First-principles data

Compound & Symmetry & System & measured & Functional & Remark & Result \\
\hline
Sr2La2O5 & Cc & - & - & an estimate of Ce³⁺'s light (r2SCAN+U ΔSCF and a learned potential's force constants, scaled to measurement) & - & estimated Ce³⁺ 5d→4f emission energy 2.38 eV \\
(010) MnNaAsO$_4$ surface & Pnma & - & - & HSE06, as a correction to r2SCAN+rVV10 & about 0.7 eV less on a face of like energy & IP (HSE06) 5.94 eV; depth of the HSE06 conduction band edge below the vacuum level at the most stable surface 2.44 eV \\
TeS2 & R-3m & - & - & HSE06+D3 & - & minimum optical phonon frequency at q = 0 -68 1/cm; maximum zone-center phonon frequency without the nonanalytic correction 313 1/cm \\
(10$\bar{1}$3) Fe$_3$Zr$_2$Si surface & P6$_3$/mmc & - & - & DFT (r2SCAN) & - & surface energy 2.37 J m⁻² \\
Cu2ZnSnSe2S2 & C2 & - & - & DFT (r2SCAN) & - & volume 21.4 Å³/atom \\
RuAgF$_7$ & P2$_1$/c & - & volume = 14.41 Å³/atom (diffraction) & r2SCAN+rVV10 & - & volume 13.6 Å³/atom \\
FeKP & P4/nmm & - & - & r2SCAN+rVV10 & - & enthalpy of formation -0.43 eV/atom \\
diiron nickel tetraoxide (NiFe$_2$O$_4$) & P4$_1$22 & (001) surface plane, on: anion & - & r2SCAN+U & - & E$_{ads}$(H) on an anion -2.33 eV \\
HgPt$_8$Ca$_3$ & R3m & - & - & r2SCAN+rVV10 & - & net magnetization 0.00 Bohr magnetons per atom \\
HfCa$_2$O$_4$ & Pbam & - & - & DFT (r2SCAN) & - & enthalpy of formation -3.53 eV/atom \\
Pt$_8$V & I4/mmm & - & - & r2SCAN+rVV10 & - & enthalpy of formation -0.29 eV/atom \\
orthorhombic calcium metastannate & - & neutral vacancy on the O sublattice & - & r2SCAN with the RPA's correction & - & oxygen vacancy energy E$_{vac}$ with the random-phase approximation (RPA) correction 5.15 eV \\
TbDy2Pd & Pnma & - & - & DFT-PBEsol & - & enthalpy of formation -0.47 eV/atom \\
Al2SnTe & I-42d & - & - & HSE06+D3 & - & calculated minimum direct band gap 1.67 eV; calculated band gap in the presence of spin-orbit coupling 1.41 eV; density ρ 4.30 g/cc; formation energy ΔE$_{cp}$ relative to the most competing phases 109 meV per atom \\
(0001) CuPt$_2$ surface & P$\bar{3}$m1 & - & - & RPBE & on (0001), next to Pt & E$_{ads}$(dissociated H$_2$, adjacent fragments, RPBE) -0.30 eV \\
Sn$_2$AuNi & P$\bar{3}$m1 & - & - & DFT (r2SCAN) & - & volume 19.5 Å³/atom \\
AgY$_2$S & R$\bar{3}$m & - & - & DFT (r2SCAN) & - & net magnetization 0.00 Bohr magnetons per atom \\
Pd$_2$Se$_3$ & Pmmn & - & - & r2SCAN+rVV10 & - & calculated E$_{gap}$ 0.13 eV \\
terbium tin oxide (Tb$_2$Sn$_2$O$_7$) & Fd$\bar{3}$m & - & - & DFT (r2SCAN) & - & electronic contribution to the dielectric constant from r2SCAN 4.05 \\
Pb2VO2(SeO3)2Cl & P21 & (001) surface & - & DFT (r2SCAN) & - & surface energy 0.28 J m⁻² \\
Mn5Ir2 & C2/m & - & - & DFT (r2SCAN) & - & enthalpy of formation -0.36 eV/atom \\
TaW7 & Im-3m & (110) surface & - & RPBE & - & RPBE ΔE$_{ads}$(*O) -1.691 eV \\
Ga$_2$Pd$_{13}$ & P$\bar{1}$ & - & - & DFT (r2SCAN) & - & net magnetization 0.00 Bohr magnetons per atom \\
CaBaGe & Pnma & - & - & the study of doping limits (r2SCAN, against HSE06's band edges) & - & n-type doping limit below the conduction band minimum -0.72 eV \\